{"compound": "B₂BaF₁₀Sr", "space_group": "Imm2, no. 44", "method": "r2SCANh", "calculated Eg [eV]": 8.95}
{"compound": "Ag₂CoRu₂", "space_group": "R3m, no. 160", "system": "collinear up-up-down state", "method": "PBEsol", "calculated Eg [eV]": 0.00}
{"compound": "AlGaNiY", "space_group": "Cmc2₁, no. 36", "method": "PBEsol+DMFT", "calculated Eg [eV]": 0.00}
{"compound": "IrRb₄S₄", "space_group": "C2/m, no. 12", "method": "vdW-DF-cx", "remark": "not the ground state", "calculated Eg [eV]": 0.00}
{"compound": "Cu₃FeTa₄", "space_group": "Pmmm, no. 47", "system": "in the unit cell of Hf₄FeCu₃", "method": "PBEsol", "calculated Eg [eV]": 0.00}
{"compound": "CrBiS2", "space_group": "C2/m", "method": "HSE12s", "calculated Eg [eV]": 0.00}
{"compound": "Pb2Se3", "space_group": "R-3c", "system": "+1% biaxial strain in the (0001) plane, other dimensions held", "method": "r2SCAN+rVV10", "calculated Eg [eV]": 0.00}
{"compound": "CaSe2", "space_group": "Pna21", "method": "HSE06", "calculated Eg [eV]": 2.30}
{"compound": "As₆Ga₆InSb", "space_group": "R3m, no. 160", "method": "HSE06", "calculated Eg [eV]": 0.34}
{"compound": "Cu₂LiY₂", "space_group": "P4/mbm, no. 127", "system": "external pressure of 2 GPa", "method": "HISS", "calculated Eg [eV]": 0.00}
{"compound": "TaRuPt4", "space_group": "F-43m", "method": "LDA", "calculated Eg [eV]": 0.00}
{"compound": "AlCr₂O₆Sb", "space_group": "R3, no. 146", "method": "HSEsol", "calculated Eg [eV]": 2.58}
{"compound": "Ni₃Sn", "space_group": "P6₃/mmc, no. 194", "system": "external pressure of 2 GPa", "method": "HSE06", "calculated Eg [eV]": 0.00, "measured": "Ni3Sn (P63/mmc) at ambient pressure: band gap 0 eV (metallic, no gap)"}
{"compound": "1T-HfSe₂", "space_group": "P-3m1, no. 164", "system": "+3% strain applied along the [1-100] axis", "method": "HSE06+D3", "calculated Eg [eV]": 1.16, "measured": "unstrained HfSe2 (1T octahedral layered, P-3m1): band gap 1.13 eV"}
{"compound": "HfPd₄Zn", "space_group": "F-43m, no. 216", "method": "HSE06", "calculated Eg [eV]": 0.00}
{"compound": "In2Sc3Ga2N7", "space_group": "I4mm", "method": "HSE06", "calculated Eg [eV]": 1.31}